Simulation summary

Q: What does HSE06 give for GaBF4 [I-42m, no. 121]?
A: The theoretical minimum direct band gap is 6.16 eV.

Q: What does HSE06 give for CdAlSbS [R3m, no. 160]?
A: The theoretical minimum direct band gap is 1.05 eV and the theoretical E_gap with SO coupling is 0.84 eV.

Task: estimate the HSE06 result for chalcopyrite LiInTe2.
Answer: theoretical minimum direct band gap 2.29 eV, theoretical E_gap with SO coupling 2.00 eV, ρ_calc 4.72 g/cm3 and energy above the convex hull of competing phases -44 meV/atom
In experiments on it, the band gap is 1.5 eV (tetragonal, direct) and the density is 4.87 g/cm³ (tetragonal).

Task: estimate the r²SCAN+U result for AgFe(SeO3)2 [Pna21, no. 33].
Answer: theoretical minimum direct band gap 2.07 eV and theoretical E_gap with SO coupling 2.03 eV

Task: estimate the HSE06 result for YSbSe3 [Pnma].
Answer: theoretical minimum direct band gap 1.83 eV and theoretical E_gap with SO coupling 1.69 eV

Q: What does HSE06 give for the titanium vanadium oxide TiV2O4 [C2/m, no. 12]?
A: The theoretical minimum direct band gap is 1.26 eV.

Task: estimate the HSE06 result for Ruddlesden-Popper Ba2ZrO4 [I4/mmm, no. 139].
Answer: theoretical minimum direct band gap 4.81 eV, ρ_calc 6.07 g/cm3 and energy above the convex hull of competing phases -10 meV/atom

Task: estimate the HSE06 result for BiMg2O2(AsO4) [Cmcm].
Answer: theoretical minimum direct band gap 4.86 eV

Q: What does HSE06 give for orthorhombic inverse perovskite Ca3SiO [Pnma, no. 62]?
A: The theoretical minimum direct band gap is 0.57 eV.
In the lab, it shows a band gap of 0.87 eV (powder, diffuse reflectance).

Q: What does HSE06 give for the rubidium bismuth oxide RbBiO2 [C2/c, no. 15]?
A: The theoretical minimum direct band gap is 3.05 eV.

Q: What does HSE06 give for the strontium aluminum oxide Sr12Al14O33 [P1, no. 1]?
A: The theoretical minimum direct band gap is 4.03 eV and the theoretical E_gap with SO coupling is 4.03 eV.

Task: estimate the HSE06 result for SmAlGe2O7 [P21/c] (remark: 4f levels left out).
Answer: theoretical minimum direct band gap 5.70 eV and theoretical E_gap with SO coupling 5.44 eV

Task: estimate the HSE06 result for Ba6ScCr(BO3)6 [R-3, no. 148].
Answer: theoretical minimum direct band gap 5.41 eV, ρ_calc 4.92 g/cm3 and energy above the convex hull of competing phases -9 meV/atom

Q: What does HSE06 give for the lithium bismuth oxide LiBiO3 [Pccn, no. 56]?
A: The theoretical minimum direct band gap is 1.70 eV, the theoretical E_gap with SO coupling is 1.74 eV, the ρ_calc is 7.53 g/cm3 and the energy above the convex hull of competing phases is 21 meV/atom.
Measurements on it find an optical gap of 1.8 eV (diffuse reflectance).

Q: What does HSE06 give for the zinc tantalum nitride Zn2TaN3 [Cmc21, no. 36]?
A: The theoretical minimum direct band gap is 3.67 eV, the theoretical E_gap with SO coupling is 3.58 eV, the ρ_calc is 7.71 g/cm3 and the energy above the convex hull of competing phases is -66 meV/atom.
Measurements on Zn2TaN3 (alloy, P63mc) find a band gap of 2.4 eV (film, UV-Vis absorption).

Task: estimate the HSEsol result for stannite Cu2HgGeTe4 [I-42m].
Answer: theoretical minimum direct band gap 0.45 eV, theoretical E_gap with SO coupling 0.17 eV and ρ_calc 6.81 g/cm3
When Cu2HgGeTe4 (I-42m) is measured, the density is 6.783 g/cm³ (stannite, 300 K, X-ray).